1. CdHgZn2Se4 (P-42m): PET-OMat-S+D3(BJ) (machine-learned potential) (remark: without LO-TO splitting) top optical phonon 204 cm-1
2. TiF3 (Pm-3m): PBEsol+U volume 14.9 Å³/atom; vs experiment: TiF3 (R-3c): volume = 14.53 Å³/atom (diffraction)
3. monoclinic InSbSeTe$_{2}$ (C2/m), ε = +3% along [010], all other strain components zero: BEEF-vdW energy relative to the unstrained cell 4.597 meV/atom, uniaxial stress, positive in tension 1.448 GPa
4. orthorhombic CrPd$_{4}$Au (Pmmm): v2-sregTM net moment 0.52 μB/atom
5. monoclinic PtTeF$_{2}$ (P2$_{1}$/m): SCAN+rVV10 mean electron mass 0.43 m_e
6. RbRhTe2 (R-3m): DFT-r2SCAN mean electron mass 0.23 m_e
7. tetragonal TaMoVCrC$_{2}$ (P4mm): optB88-vdW volume 11.6 Å³/atom
8. cubic BaNbO$_{3}$: DFT-PBEsol lowest optical phonon at the zone centre (negative if imaginary) 130.5 cm⁻¹
9. cubic MgGeF$_{6}$ (Fm-3m): SOGGA volume 13.5 Å³/atom
10. trigonal InGeCrF$_{6}$ (P3), fixed InSnCrF$_{6}$ cell: rVV10 lowest optical phonon at the zone centre (negative if imaginary) 41.95 cm⁻¹
11. L12 Pt$_{3}$In: PET-MAD-S 1.6 (machine-learned potential) (remark: without LO-TO splitting) top optical phonon 178 cm-1
12. rhombohedral LaBiRuAlO$_{6}$ (R3), external pressure of 12 GPa: DFT-r2SCAN (remark: without LO-TO splitting) top optical phonon 782 cm-1
13. rhombohedral Cd$_{3}$HgS$_{3}$Te (R3m): vdW-DF energy of formation -0.65 eV/atom
14. cubic ScZrRuCo (F-43m), fixed ScZrRuIr cell: r2SCAN+SOC (remark: doubtful: the cells may be in different spin or electronic states, so their differences needn't come from the stated change) density of states within about 0.2 eV of the Fermi level 0.388 states/eV per atom
15. monoclinic RbAgAsCl$_{6}$ (C2): DFT-PBEsol volume 30.5 Å³/atom
16. orthorhombic BiAuOSe (Cmme): DFT-PBEsol energy of formation -0.63 eV/atom
17. trigonal B$_{2}$Al$_{4}$Sb$_{5}$As (P3m1): DFT-HSE06 bulk modulus 68 GPa
18. orthorhombic AlIn$_{2}$N$_{3}$ (Imm2): PET-OMAD-S (machine-learned potential) bulk modulus 152 GPa
19. tetragonal Ni$_{2}$CuIn (P4/mmm): DFT-HSE06 lowest optical phonon at the zone centre (negative if imaginary) 125.2 cm⁻¹
20. tetragonal ScCuAg$_{2}$ (P4mm): vdW-DF2 volume 19.1 Å³/atom
21. orthorhombic HfPd$_{5}$ (Cmmm): MACE-MPA-0 (machine-learned potential) volume 16.1 Å³/atom
22. tetragonal Cs$_{2}$NaAlBr$_{5}$F (I4mm): DFT-HSE06 (remark: doubtful: it includes the strain energy of another functional's geometry) energy of formation -1.94 eV/atom
23. rhombohedral AlB$_{4}$Sb$_{5}$ (R3m): PET-OMat-S (machine-learned potential) shear modulus (Hill average) 51.34 GPa, Young's modulus (Hill average) 126.8 GPa, elastic constant C11 145.7 GPa, elastic constant C12 28.91 GPa, elastic constant C13 48.54 GPa, elastic constant C33 183.2 GPa
24. monoclinic Al$_{2}$In$_{3}$NAs$_{4}$ (Cm): MACE-MPA-0 (machine-learned potential) shear modulus (Hill average) 26.74 GPa, Young's modulus (Hill average) 70.87 GPa, highest zone-centre vibration of the computed cell 613.4 cm⁻¹, energy of mixing from In5NAs4 and Al5NAs4 in the Imm2 structure 4.727 meV/atom, Poisson's ratio (Hill average) 0.325, Vickers hardness (empirical estimate) 4.037 GPa
25. tetragonal Ba$_{2}$CuAuO$_{4}$ (P4/mmm), (100) biaxial strain, ε = -2%: DFT-PBEsol lowest optical phonon at the zone centre (negative if imaginary) 64.60 cm⁻¹
26. monoclinic SrAsH (P2$_{1}$/m): DFT-PBEsol hole mass (harmonic mean over directions) 0.231 m_e, shear modulus (Hill average) 22.20 GPa, Young's modulus (Hill average) 55.49 GPa, Poisson's ratio (Hill average) 0.250, longitudinal speed of sound in a polycrystal 3.971 km/s
27. monoclinic TaNb$_{2}$Te$_{6}$H$_{3}$ (Cm): HSE06+D3(BJ) theoretical band gap 1.26 eV
28. tetragonal TiVTa$_{6}$ (P4/mmm): DFT-r2SCAN resistivity from phonons at 300 K (in the basal plane) 32.67 μΩ cm, resistivity from phonons at 300 K (along c) 38.09 μΩ cm, electron-phonon coupling constant λ 1.481, electrons' mean free path at 300 K 1.592 nm
29. cubic NaLaRuH$_{6}$ (F-43m), strained +4.5% in shear between [001] and [110]: DFT-HSE06 theoretical band gap 3.68 eV
30. MgTi$_{2}$O$_{4}$ spinel (Fd-3m), (110) in-plane biaxial strain of +3%, no out-of-plane cell relaxation: TM density of states within about 0.4 eV of the Fermi level 0.658 states/eV per atom, energy relative to the unstrained cell 22.23 meV/atom, mean in-plane stress, positive in tension 10.75 GPa
31. OsAsSb (Pmn21): DFT-PBEsol lowest optical phonon at the zone centre (negative if imaginary) 99.89 cm⁻¹
32. rhombohedral Ru$_{2}$CoAl$_{4}$ (R-3m), ε = +2% along [11-20], all other strain components zero: PET-OMat-S (machine-learned potential) lowest optical phonon at the zone centre (negative if imaginary) 85.99 cm⁻¹